First-principles data

Formula & Space group & Case & Functional & Remark & Result & experiment \\
\hline
rhombohedral Na₃Li(SO₄)₂·6H₂O & R3c, #161 & - & RPBE & - & isotropic shear modulus 11.5 GPa; E (polycrystalline average) 29.4 GPa; isotropic Poisson's ratio 0.282; single-crystal elastic constant C11 38.5 GPa; single-crystal elastic constant C12 16.7 GPa; single-crystal elastic constant C13 12.3 GPa & - \\
trigonal Br₂Ti & P-3m1, #164 & - & vdW-DF2 & - & a 3.946 angstrom; lattice constant c 6.411 angstrom & a = 3.629, c = 6.492 Å (CdI2 type) \\
UO & Fm-3m & - & PBE+D3 & - & total magnetic moment per atom 0.94 Bohr magnetons per atom & - \\
B2 HfRu & Pm-3m, #221 & - & r2SCAN+rVV10 & - & volume 16.7 Å^3/atom & volume 16.90 Å³/atom (diffraction) \\
trigonal Cd₂Sb₂Sr & P-3m1, #164 & - & HSE06 & - & volume 30.8 Å^3/atom & volume 30.04 Å³/atom (diffraction) \\
FeB-type YPt & Pnma & - & r2SCAN & - & a 7.068 angstrom; lattice constant b 4.498 angstrom; lattice constant c 5.551 angstrom & - \\
B27-BTi & - & - & BEEF-vdW, with its ensemble's spread & - & formation energy per atom -0.84 eV atom⁻¹ & formation enthalpy -158.8 kJ/mol (literature value) \\
cubic SrTiO3 & Pm-3m & - & PET-MAD (a learned potential that was trained on r2SCAN), at its own relaxed structure and not DFT's & - & formation energy per atom -3.47 eV atom⁻¹ & formation enthalpy -1653 kJ/mol, or -3.427 eV/atom (perovskite, galvanic cell measurements) \\
CrGe₂LiO₆ pyroxene & - & - & MS2 & - & total magnetic moment per atom 0.30 Bohr magnetons per atom & - \\
D022 VPt3 & I4/mmm & - & r2SCAN & in its own antiferromagnetic order & total magnetic moment per atom 0.00 Bohr magnetons per atom & saturation moment per atom 0.025 μB (4.2 K, high-field magnetization to 150 kOe) \\
pyrite-type OsTe₂ & - & - & MS2 & - & volume 21.6 Å^3/atom & volume 21.81 Å³/atom (diffraction) \\
orthorhombic LuNiSi₃ & Cmmm, #65 & - & RPBE & - & longitudinal sound speed 5.86 km/s; transverse speed of sound 3.48 km/s; θ_D 452 K & - \\
orthorhombic CuK₂NbS₄ & Fddd, #70 & cell and ions relaxed in r2SCAN+rVV10 & CAM-B3LYP & - & calculated minimum direct band gap 6.00 eV & - \\
chalcopyrite As₂GeMn & - & at the r²SCAN equilibrium geometry & r2SCANh & - & calculated minimum direct band gap 1.98 eV & - \\
cubic Dy₂O₃ & - & at the r²SCAN equilibrium geometry & an optimally tuned hybrid & 4f levels left out & calculated band gap E_g 6.35 eV & band gap 5.0 eV \\
CsCl-type AgLa & - & - & PET-OMATPES (a learned potential that was trained on r2SCAN), at its own relaxed structure and not DFT's & - & formation energy per atom -0.28 eV atom⁻¹ & - \\
B2 TiOs & Pm-3m & - & optB86b-vdW & - & a 3.077 angstrom & a = 3.07 Å (CsCl type) \\
rhombohedral Na₂O₁₁Ta₄ & R-3c, #167 & at the r²SCAN equilibrium geometry & PBEsol with ACBN0's U's & - & calculated band gap E_g 5.15 eV & band gap 4.1 eV (powder, UV-vis diffuse reflectance) \\
rock-salt LaP & Fm-3m & on the r2SCAN structure & B3LYP & - & calculated band gap E_g 0.70 eV & - \\
cubic CeRh₃ & Pm-3m, #221 & - & vdW-DF3-opt2 & - & a 4.031 angstrom & a = 4.023 Å (diffraction) \\
CdCl2-type NiI2 & R-3m & - & HSE06 & - & formation energy per atom -0.63 eV atom⁻¹ & formation enthalpy -86 kJ/mol (hexagonal) \\
orthorhombic Cr₂O₄Si & Fddd, #70 & - & PBEsol & it relaxed far from the starting structure & a 5.787 angstrom; lattice constant b 9.625 angstrom; lattice constant c 10.627 angstrom & a = 5.7, b = 9.585, c = 11.165 Å (diffraction, on the paper's own axes) \\
tetragonal As₂U & P4/nmm, #129 & - & HSE06+D3 & - & formation energy per atom -0.99 eV atom⁻¹ & formation enthalpy -251 kJ/mol (298 K) \\
chalcopyrite As₂GeZn & I-42d, #122 & - & vdW-DF3-opt2 & - & volume 22.9 Å^3/atom & volume 22.40 Å³/atom (diffraction) \\